Simulation summary

HSE06@PBE run on monoclinic Al1 Ga1 S3 in Cm finished: theoretical E_gap = 2.22 eV
r2SCAN+SOC run on hexagonal Na1 P1 Sr1 in P-62m finished: V/N = 25.3 Å³/atom
GGA-PBEsol run on (100)-oriented FeB-type TiSi surface, 13.1 Å slab finished: workfunction = 3.00 eV
HSE run on Al1 Cu3 In2 O6, (100)-cut slab, thickness t ≈ 14 Å (ordered-cell indices) finished: theoretical E_gap = 1.27 eV
r²SCAN run on Ga2S2Te in I41md, Pb substituting for Ga, 1 in 12 finished: theoretical maximum bandgap in the neighbourhood of the Fermi energy = 1.192 eV, theoretical HOMO-LUMO energy gap ΔE_HL = 0.364 eV
GLLB-SC run on MoWSe3Te, sheet finished: hole conductivity effective mass (directional harmonic mean) = 0.528 m₀
GGA-PBE run on monoclinic InGaO3 in C2/m, (001) surface, 11.8 Å film (remark: doubtful: it includes the strain energy of another functional's geometry) finished: specific surface energy = 1.33 J/m²
r2SCAN+D3(BJ) run on monoclinic ordered MoSe0.75S1.25 in Cm, neutral molybdenum vacancy (VMo) (site 1 of 4), supercell of 24 atoms finished: average outward breathing displacement of the defect's nearest neighbours = 0.037 Å, maximum host-atom displacement = 0.483 Å
PBE+D3(BJ) run on monoclinic Hf2 S4 Se2 Zr1 in C2/m (remark: without LO-TO splitting) finished: highest Γ-point phonon frequency = 317 cm⁻¹
GFN1-xTB (tight binding) run on rhombohedral C5 Ge1 Pb1 Si3 in R3m finished: V/N = 12.5 Å³/atom
optB86b-vdW run on trigonal C3 Mo1 Si2 in P3m1, neutral silicon vacancy (VSi) (site 2 of 2), supercell of 24 atoms finished: D(E) averaged from about 0.4 eV below to about 0.4 eV above E_F = 0.314 states/eV per atom
GGA-PBEsol run on zinc-blende CdS in F-43m finished: V/N = 24.8 Å³/atom [experiment: volume 24.81 Å³/atom (diffraction)]